ScInAl2N4 (P4/mmm); PET-OMat-S+D3(BJ) (machine-learned potential); C44 171.1 GPa; polycrystalline Poisson's ratio ν (Hill average) 0.215; longitudinal wave speed c_L in a polycrystal 8.651 km s⁻¹; transverse wave speed c_T in a polycrystalline solid 5.215 km s⁻¹; Θ_D (elastic) 787.7 K
RbNaBi2O4 (C2); PBE+D4 (remark: doubtful: it relaxed to a cell whose proportions differ from the given one's by over 8%); V/N 20 A^3/atom
Zr3Ti3In2C2 (P-4m2), +0.75% biaxial strain parallel to (001); GGA-PBEsol; average DOS within approximately ±0.2 eV of the Fermi level 0.654 states/eV per atom; total energy per atom referenced to zero strain 1.853 meV atom⁻¹; direction-averaged in-plane stress σ_ip (positive for tension) 2.372 GPa
CsB2C6 (Amm2), [010] axis strained uniaxially by +0.8%; PET-OMat-S (machine-learned potential); V/N 16 A^3/atom
NbWO5 (I4mm); revTPSS; average DOS within approximately ±0.2 eV of the Fermi level 0.268 states/eV per atom
cubic ZrO2 (Fm-3m); GW (G0W0 from PBE); theoretical energy band gap 4.7 eV [observed: band gap = 5.8 eV (cubic fluorite, indirect)]
SrSe (Fm-3m), on the lattice of SrTe; GGA-PBEsol; static dielectric constant ε_0 20 [observed: unstrained SrSe (Fm-3m): static permittivity = 8.5]
FeBr2, two-dimensional (2D) nanosheet, biaxial strain ε_∥ = +2%; LDA; net spin moment 1.3 μB/atom
GaN; HSEsol; theoretical smallest direct gap 2.932 eV [observed: band gap = 3.4 eV (wurtzite, optical)]
Pb3S2Se (C2/m), strained +3% in shear between [001] and [010]; GGA-PBE; mean nearest-neighbour distance 3.009 Å; shortest Se–X distance (X in the first shell) 3.067 Å; longest Se bond length in the first coordination shell 3.113 Å
MgCd2ZnSe4 (Amm2), [100] axis strained uniaxially by -1.2%; HSE06@PBE; theoretical smallest direct gap 1.939 eV
TaSbO5 (P2/m), -2.4% biaxial strain parallel to (001); GGA-PBEsol; directionally averaged hole effective mass (harmonic mean) 1.565 m0; total energy per atom referenced to zero strain 21.48 meV atom⁻¹; direction-averaged in-plane stress σ_ip (positive for tension) -11.42 GPa
theta-Al2O3; GGA-PBEsol; lattice parameter a 11.81 Å; lattice constant b 2.921 Å; c-axis length 5.637 Å; mass per unit volume 3.591 g/cc; mean nearest-neighbour distance 1.792 Å; conventional unit-cell parameter β 104.1 ° [observed: a = 11.795, b = 2.91, c = 5.621 Å (powder, diffraction structure refinement, on the paper's own axes), density = 3600 kg/m³ (θ, approximate value)]
CsCl-type RbCl, -1% biaxial strain parallel to (110); GGA-PBEsol; average electron effective mass 0.36 m0 [observed: unstrained RbCl (Fm-3m): electron mass = 1 m_e (polaron mass, low magnetic field, approximate, cyclotron resonance)]
In2PAs (P-4m2); GGA-PBE; lowest zone-centre optic mode frequency (negative when imaginary) 57.25 cm^-1
SnGe2O6 (C2), 33% unlike-species pairs, P1 ordering; MS2; theoretical energy band gap 3.0 eV
KLiNb2O6 (R32), at p = 12 GPa; SevenNet-0 (machine-learned potential); V/N 12 A^3/atom
Mo2SSe3 (P3m1); PBE+D3(BJ); average electron effective mass 0.64 m0
Al2InGaO6 (P-6m2); GGA-PBE; V/N 11 A^3/atom
Hf3W3Sb2 (R32); LDA; theoretical energy band gap 0.0 eV
WMo3S8 (Pmm2); GFN1-xTB (tight binding) (remark: doubtful: it relaxed to a cell whose proportions differ from the given one's by over 8%); V/N 18 A^3/atom
GaAlN2 (P3m1), +1% biaxial strain parallel to (0001); GW (G0W0 from PBEsol) (remark: doubtful: the step to a band edge, which was taken from another method's bands, may not hold here); theoretical energy band gap 4.2 eV
Al4Se3S (P3m1); PBE+D3; V/N 24 A^3/atom
CuGaW2O8 (P2), -1.5% biaxial strain parallel to (100); GGA-PBEsol; theoretical energy band gap 0.6 eV
BaZnSe2 (P3m1), at p = 1 GPa; PBEsol+D3; V/N 30 A^3/atom
AgNiZn (P-62m); SevenNet-0 (machine-learned potential); bulk modulus B 114 GPa
Sn6S (P-31c), +0.5% biaxial strain parallel to (0001); rev-vdW-DF2; V/N 26 A^3/atom
PbSnAsBi (R3m); PET-MAD-S 1.6 (machine-learned potential); formation enthalpy 0.2 eV per atom
Li2AuBi (F-43m); r²SCAN; V/N 19 A^3/atom [observed: volume = 18.38 Å³/atom (diffraction)]
Ba2TiSnO6 (Pmm2); GGA-PBE; theoretical smallest direct gap 2.192 eV
Zr2TiN2O (I4/mmm); SevenNet-l3i5 (machine-learned potential); lowest zone-centre optic mode frequency (negative when imaginary) 109.0 cm^-1
CdHgS2 (R3m); PET-OMat-S (machine-learned potential); V/N 27 A^3/atom